First-principles data

Within rVV10, Tl2O2ClI (No. 25) is found to have a density of states within about 0.2 eV of the Fermi level of 0.177 states/eV per atom, a shear modulus (Hill average) of 13.18 GPa, a Young's modulus (Hill average) of 34.90 GPa and a Poisson's ratio (Hill average) of 0.325. When unstrained Ti6O (P-31m) is measured, the volume is 15.43 Å³/atom (diffraction). Within PBEsol, Ti6O (P-31m) (+1% uniaxial strain along [11-20]) is found to have a volume of 14.9 Å³/atom. Ta3Al2Si4 (C2) (on the lattice of Mo3Al2Si4) was studied in vdW-DF3-opt1, where its density of states within about 0.2 eV of the Fermi level equals 0.174 states/eV per atom. Within HSE06, In3Ga2AsP4 (No. 44) is found to have a calculated smallest direct gap of 1.394 eV and a hole mass (harmonic mean over directions) of 0.189 m_e. Al3NAs2 (I-4m2) (at 16 GPa) was studied in PET-OMat-S+D3(BJ) (machine-learned potential), where its mean lattice thermal conductivity at 300 K equals 8.496 W/(m K), its lattice thermal conductivity across the c axis at 300 K equals 10.88 W/(m K) and its mean lattice thermal conductivity at 300 K with a single isotope of each element equals 8.497 W/(m K). GeBi4Te7 (P-3m1) (+3% shear strain between [1-100] and [0001]) was studied in r2SCAN+rVV10, where its mean distance to the nearest neighbour equals 3.045 Å, its shortest distance from Te to its first shell of neighbours equals 2.986 Å and its longest distance from Te to its first shell of neighbours equals 3.270 Å. Ga2Al2Te5Se (No. 8) was studied in r2SCAN+D4 (remark: doubtful: it includes the strain energy of another functional's geometry), where its energy of mixing from GaAlSe3 and GaAlTe3 in the Cmc21 structure equals 13.25 meV/atom. TaV3Mo4 (Pmmm) was studied in r2SCAN+SOC, where its density of states within about 0.2 eV of the Fermi level equals 0.723 states/eV per atom. Within rev-vdW-DF2, Sn2PtSe6 (No. 164) is found to have a lowest optical phonon at the zone centre (negative if imaginary) of 18.88 cm⁻¹. KZn2AlO4 (No. 121) was studied in MACE-MPA-0 (machine-learned potential), where its bulk modulus equals 93 GPa. Na2AgAuF8 (No. 69) was studied in MS0 (remark: doubtful), where its hole mass (harmonic mean over directions) equals 2.661 m_e. HfNbWC2 (No. 160) was studied in SevenNet-0 (machine-learned potential), where its bulk modulus equals 287 GPa. Within PET-OMat-S (machine-learned potential), SiAs (I4mm) is found to have a lowest optical phonon at the zone centre (negative if imaginary) of 219.9 cm⁻¹. Within PBEsol, Nb2Ag (I4/mmm) is found to have a resistivity times mean free path, ρλ (along c) of 13.88 10⁻¹⁶ Ω m². Within r2SCAN, VIr2Zn (No. 123) (under biaxial strain of -2% in the (001) plane) is found to have a lattice constant a of 2.769 Å, a lattice constant c of 7.051 Å, a density of 15.38 g/cm³, a mean distance to the nearest neighbour of 2.613 Å, a shortest distance from Ir to its first shell of neighbours of 2.591 Å and a longest distance from Ir to its first shell of neighbours of 2.769 Å. TiSnPtS6 (No. 146) (P = 2 GPa) was studied in r2SCAN+D3(BJ), where its lattice constant a equals 6.088 Å, its lattice constant c equals 16.55 Å, its density equals 5.196 g/cm³, its mean distance to the nearest neighbour equals 2.406 Å, its shortest distance from S to its first shell of neighbours equals 2.386 Å and its longest distance from S to its first shell of neighbours equals 2.561 Å. RbK2I3 (No. 164) was studied in r2SCAN, where its formation energy equals -1.83 eV/atom. HgBe3S3Se (No. 160) was studied in PET-OMAD-S (machine-learned potential), where its formation energy equals -0.74 eV/atom. Within PBEsol, Ti3IrRhIn3 (No. 174) is found to have a formation energy of -0.53 eV/atom. Y3TiO (Pm-3m) was studied in OFR2 (remark: doubtful), where its volume equals 21.9 Å³/atom. K2MgCdAs2 (No. 115) was studied in vdW-DF-C09, where its calculated smallest direct gap equals 0.664 eV. Ta5NbN6 (P-6) was studied in HSE06 (remark: doubtful: it includes the strain energy of another functional's geometry), where its formation energy equals -1.30 eV/atom. Within PBEsol, NbNi2Mg (P4/mmm) is found to have a lowest optical phonon at the zone centre (negative if imaginary) of 140.5 cm⁻¹. Within LDA, Sn3S4Se2 (No. 156) is found to have a mean electron effective mass of 0.37 m_e. Hf2VSe4Te2 (P3m1) was studied in r2SCAN, where its calculated band gap equals 0.00 eV. Within PBEsol, MoRh (No. 123) is found to have a resistivity times mean free path, ρλ (in the basal plane) of 6.780 10⁻¹⁶ Ω m² and a resistivity times mean free path, ρλ (along c) of 7.598 10⁻¹⁶ Ω m². Within r2SCAN, HfAuPtZn (No. 216) is found to have a volume of 16.9 Å³/atom. Rb2SnCd2Te4 (No. 12) was studied in PBEsol, where its lowest optical phonon at the zone centre (negative if imaginary) equals 34.84 cm⁻¹, its mean electronic relative permittivity equals 8.314 and its long-wavelength refractive index (mean over directions) equals 2.884. Within r2SCAN, Co4Ni2Al5In (No. 139) is found to have a density of states within about 0.4 eV of the Fermi level of 0.522 states/eV per atom, a highest zone-centre vibration of the computed cell of 373.4 cm⁻¹ and an energy of mixing from Co2NiAl3 and Co2NiIn3 in the P4/mmm structure of 58.34 meV/atom. Within BEEF-vdW, Y4AsP2Se (No. 10) is found to have a bulk modulus of 81 GPa. Within PET-OMAD-S (machine-learned potential), Ge8SiC (No. 44) (under biaxial strain of -2.4% in the (001) plane) is found to have an energy relative to the unstrained cell of 10.18 meV/atom and a mean in-plane stress, positive in tension of -3.510 GPa. SnSi2Ge3 (I-4m2) (+2% uniaxial strain along [001], other dimensions held) was studied in r2SCAN-L, where its calculated band gap equals 0.35 eV.